1. brucite magnesium hydroxide (P-3m1): vdW-DF2 elastic stiffness c33 44.5 GPa, elastic stiffness c44 19.4 GPa, elastic stiffness c66 53.1 GPa; vs observed: C33 = 46.3 GPa (brucite, trigonal, single crystal, 300 K, Brillouin scattering), C44 = 21.7 GPa (brucite, trigonal, single crystal, 300 K, Brillouin scattering)
2. orthorhombic BaMnF4 (barium manganese fluoride) (Cmc21): PBE0 elastic stiffness c33 73.9 GPa, elastic stiffness c44 19.8 GPa, elastic stiffness c66 21.5 GPa
3. cubic sodium chlorate: B3LYP elastic stiffness c33 47.4 GPa, elastic stiffness c44 12.7 GPa, elastic stiffness c66 12.7 GPa; vs observed: C44 = 12 GPa (single crystal, diffuse X-ray scattering)
4. orthorhombic Al2SiO4(OH)2 (Pnma): optB88-vdW elastic stiffness c33 269 GPa, elastic stiffness c44 108 GPa, elastic stiffness c66 95.9 GPa